Computed values

* orthorhombic Bi2 S1 Se2 (space group Pnma, No. 62): DFT (PBEsol) formation energy -0.4 eV/atom
* NbWTe4, sheet: MACE-MPA-0 (machine-learned potential) formation energy -0.3 eV/atom
* AgGaAsBr (space group Cc), (010) surface, 12.5 Å film: DFT (PBEsol) surface energy 0.2 J m-2
* orthorhombic PZT 50/50 (Pb2ZrTiO6) (space group Amm2, No. 38): MACE-MPA-0+D3(BJ) (machine-learned potential) (remark: without LO-TO splitting) highest-frequency Γ mode without LO–TO splitting 780 cm⁻¹
* rhombohedral germanium telluride: PET-MAD-S 1.6 (machine-learned potential) volume 28 Å^3/atom [expt.: GeTe (Fm-3m): volume = 26.81 Å³/atom (diffraction)]
* zinc-blende BP (space group F-43m): hybrid DFT (HSE06) computed direct gap Eg,dir 4.347 eV [expt.: BP (F-43m): smallest direct gap = 4.25 eV (film, photo- and electroreflectance)]
* tetragonal N2 Ti1 V1 (space group P4/mmm, No. 123): PET-OMat-S (machine-learned potential) modulus of rigidity (Hill average) 156.1 GPa, modulus of elasticity (Hill average) 395.2 GPa, C11 483.2 GPa, C12 223.9 GPa, C13 143.7 GPa, C33 545.9 GPa
* rhombohedral C1 N1 Ti2 (space group R-3m, No. 166), neutral V_{N} defect, 32-atom supercell, referenced to the pure elements: r2SCAN+rVV10 (remark: doubtful: it includes the strain energy of another functional's geometry) defect formation enthalpy ΔHf 3.3 eV
* monoclinic Co1 Fe1 Ni1 (space group P2/m, No. 10), (001) slab, thickness t = 18.2 Å: DFT (PBE) electron work function 5.0 eV
* tetragonal Cu3 Ni1 Ru1 (space group I4mm, No. 107), (110) slab, thickness t = 7.1 Å: MACE-MPA-0 (machine-learned potential) surface energy 1.7 J m-2
* cubic calcium fluoride (CaF2) (space group Fm-3m, No. 225): DFT (PBE) volume 14 Å^3/atom [expt.: volume = 13.59 Å³/atom (298 K, diffraction)]
* TaNbN2 (space group Imm2), (100) surface, 7.4 Å film: DFT (PBE) surface energy 2.9 J m-2
* tetragonal Ag2 Ga1 In1 Se4 (space group I-4, No. 82), neutral In_{Ag} defect (site 2 of 2), 32-atom supercell, referenced to the pure elements: PBE+D3 (remark: doubtful: it includes the strain energy of another functional's geometry) defect formation enthalpy ΔHf 1.2 eV
* rhombohedral C2 Nb1 V1 (space group R-3m, No. 166): DFT (PBE) volume 10 Å^3/atom
* pyrite-type palladium diantimonide, (111) slab, thickness t = 7.5 Å: DFT (PBE) electron work function 4.2 eV
* monoclinic Bi1 Ge2 Sb1 Te5 (space group Cm, No. 8): DFT (PBE) volume 33 Å^3/atom